At the SevenNet-l3i5 (machine-learned potential) level, NaBiF₂I₂ (space group P4mm) (remark: doubtful: it relaxed to a cell whose proportions differ from the given one's by over 8%; without LO-TO splitting) shows a maximum zone-center phonon frequency (no LO-TO splitting) of 271 cm^-1.
According to bond-order (force field), zinc-blende GaAs (+1.5% biaxial strain in the (110) plane) (remark: without LO-TO splitting) has a maximum zone-center phonon frequency (no LO-TO splitting) of 300 cm^-1. Experiment gives unstrained GaAs (F-43m) a highest zone-centre phonon of 269.1 cm⁻¹ (polycrystal, 295 K, micro-Raman).
At the SevenNet-0+D3(BJ) (machine-learned potential) level, MgSiNSb (space group P3m1) (+2% uniaxial strain along [0001], other dimensions held) (remark: doubtful: it relaxed to a cell whose proportions differ from the given one's by over 8%; without LO-TO splitting) shows a maximum zone-center phonon frequency (no LO-TO splitting) of 814 cm^-1.
According to PBE, rock-salt AlN (-2% biaxial strain in the (001) plane) (remark: without LO-TO splitting) has a maximum zone-center phonon frequency (no LO-TO splitting) of 523 cm^-1. In the lab, AlN (F-43m) shows a highest zone-centre phonon of 646 cm⁻¹ (film, infrared spectroscopic ellipsometry).
At the PET-OMat-S (machine-learned potential) level, Zn8S3Se3Te2 (space group P3m1) (remark: without LO-TO splitting) shows a maximum zone-center phonon frequency (no LO-TO splitting) of 311 cm^-1.
At the PBEsol level, InBNP (space group P3m1) (remark: without LO-TO splitting) shows a maximum zone-center phonon frequency (no LO-TO splitting) of 928 cm^-1.
According to PET-OMAD-S (machine-learned potential), ZnSiSb₂ (space group I-42d) (remark: without LO-TO splitting) has a maximum zone-center phonon frequency (no LO-TO splitting) of 336 cm^-1.
According to PBE+D4, AuAl₅S₈ (space group F-43m) (remark: without LO-TO splitting) has a maximum zone-center phonon frequency (no LO-TO splitting) of 482 cm^-1.
At the PET-OMAD-S (machine-learned potential) level, a sheet of Sb2Se2Te (+3% biaxial strain in its plane) (remark: without LO-TO splitting) shows a maximum zone-center phonon frequency (no LO-TO splitting) of 181 cm^-1.
At the MACE-MPA-0 (machine-learned potential) level, a 2D sheet of WSSe (-0.75% biaxial strain in its plane) (remark: without LO-TO splitting) shows a maximum zone-center phonon frequency (no LO-TO splitting) of 401 cm^-1.
According to Stillinger-Weber (force field), ordered ZnSe₀.₅Te₀.₅ (space group P3m1) (at 6 GPa) (remark: without LO-TO splitting) has a maximum zone-center phonon frequency (no LO-TO splitting) of 335 cm^-1.
According to PBE, vacancy-ordered double perovskite Cs₂SnI₆ (+1% uniaxial strain along [111]) (remark: without LO-TO splitting) has a maximum zone-center phonon frequency (no LO-TO splitting) of 150 cm^-1.
According to MACE-MPA-0 (machine-learned potential), Na2SnCSbO7 (space group P21/m) (remark: without LO-TO splitting) has a maximum zone-center phonon frequency (no LO-TO splitting) of 1552 cm^-1.
According to MACE-MPA-0 (machine-learned potential), MgB₂TiO₆ (space group R-3) (remark: without LO-TO splitting) has a maximum zone-center phonon frequency (no LO-TO splitting) of 1171 cm^-1.
At the PBEsol+D3(BJ) level, hexagonal GaS (-1.5% biaxial strain in the (0001) plane) (remark: without LO-TO splitting) shows a maximum zone-center phonon frequency (no LO-TO splitting) of 389 cm^-1. Measurements on unstrained GaS (β, P63/mmc) find a highest zone-centre phonon of 360.7 cm⁻¹ (293 K, A1g, Raman-active modes, Raman scattering).
At the SevenNet-0 (machine-learned potential) level, half-Heusler ScNiBi (space group F-43m) (-2.4% biaxial strain in the (001) plane) (remark: without LO-TO splitting) shows a maximum zone-center phonon frequency (no LO-TO splitting) of 197 cm^-1.